In the lab, In2Li2GeSe6 (Cc) shows a = 12.723, b = 7.453, c = 12.67 Å (single crystal, 296 K, single-crystal diffraction, on the paper's own axes). Calculations on monoclinic In2Li2GeSe6 (No. 9) with rVV10 yield a unit cell dimension a of 12.953 Å, a lattice parameter b of 7.517 Å, a cell parameter along the c axis of 12.901 Å and a β of 110.49 degrees. In experiments on TlPbI3 (Cmcm), a = 4.625, b = 14.885, c = 11.857 Å (diffraction, on the paper's own axes). Calculations on TlPbI3 (Cmcm) with AM05 yield a unit cell dimension a of 4.618 Å, a lattice parameter b of 15.224 Å and a cell parameter along the c axis of 11.802 Å. With LAK, we obtain for RbBiGeS4 (P21/c) a unit cell dimension a of 6.811 Å, a lattice parameter b of 7.057 Å, a cell parameter along the c axis of 17.939 Å and a β of 108.13 degrees. When TlSe (I4/mcm) is measured, a = 8.036 Å (B37 type, X-ray diffraction). With DFT (PBEsol), we obtain for tetragonal TlSe (I4/mcm) a unit cell dimension a of 7.947 Å and a cell parameter along the c axis of 6.968 Å. Measurements on NaGe3P3 (Pmc21) find a = 3.628, b = 8.407, c = 10.332 Å (93 K, diffraction, on the paper's own axes). With optB88-vdW, we obtain for orthorhombic NaGe3P3 (No. 26) a unit cell dimension a of 3.664 Å, a lattice parameter b of 8.360 Å and a cell parameter along the c axis of 10.454 Å. Experiment gives MgCr2O4 (Fd-3m) a = 8.333 Å (picrochromite, spinel, 299 K, X-ray diffraction). Calculations on cubic magnesium chromite (No. 227) with r²SCANh yield a unit cell dimension a of 8.317 Å. Experimentally, Cu3PS4 (Pmn21) has a = 7.282, b = 6.339, c = 6.075 Å (diffraction, on the paper's own axes). Calculations on Cu3PS4 (Pmn21) with r²SCANh yield a unit cell dimension a of 7.236 Å, a lattice parameter b of 6.296 Å and a cell parameter along the c axis of 6.043 Å. Measurements on MnSn2 (I4/mcm) find a = 6.66, c = 5.44 Å (CuAl2 type, X-ray diffraction). Calculations on tetragonal manganese distannide (No. 140) with DFT (PBE) yield a unit cell dimension a of 6.666 Å and a cell parameter along the c axis of 5.436 Å. With r²SCAN+D4, we obtain for monoclinic CuCdSe2O6 (No. 14) a unit cell dimension a of 7.483 Å, a lattice parameter b of 10.348 Å, a cell parameter along the c axis of 7.238 Å and a β of 93.66 degrees. In the lab, LaCuOSe (P4/nmm) shows a = 4.067, c = 8.801 Å. Calculations on tetragonal lanthanum copper oxyselenide (No. 129) with revPBE yield a unit cell dimension a of 4.103 Å and a cell parameter along the c axis of 8.958 Å. In experiments on ZrCo (Pm-3m), a = 3.196 Å (X-ray diffraction). Calculations on B2 ZrCo (Pm-3m) with DFT (PBEsol) yield a unit cell dimension a of 3.137 Å. Experimentally, Ba2MgWO6 (Fm-3m) has a = 8.099 Å (powder X-ray diffraction). Calculations on double perovskite Ba2MgWO6 (Fm-3m) with PBE0 yield a unit cell dimension a of 8.099 Å.